crystal, symmetry, system, functional, result, experiment
FeMn2Ni9, #65, +2% (001) biaxial strain, vdW-DF-cx, total magnetic moment per atom 1.21 μ_B/atom, -
Al8Se5S3, Pm, -, PBE+D3, directional harmonic mean hole mass ⟨1/m_h*⟩⁻¹ 0.478 m_0, -
ferroselite (iron diselenide), -, -, DFT (PBEsol), theoretical energy gap 0.31 eV, band gap 0.9 eV
Ge2Sb2SnTe6, #160, -, r2SCAN+rVV10, E_form -0.11 eV/atom, -
MgCo3O4, Pm, -, DFT (PBEsol), cell volume per atom 11.0 Å³/atom, -
CuO2Pr, #166, uniaxial [1-100] strain of -2%, DFT (PBE), cell volume per atom 17.2 Å³/atom, unstrained CuO2Pr (R-3m): volume 17.34 Å³/atom (diffraction)
Al2LaO6Y, #155, -, optB86b-vdW, theoretical smallest direct gap 4.599 eV, -
SSeZr, -, "freestanding sheet, in the unit cell of SnSSe", DFT (r2SCAN), conduction band minimum below the vacuum level 5.27 eV, -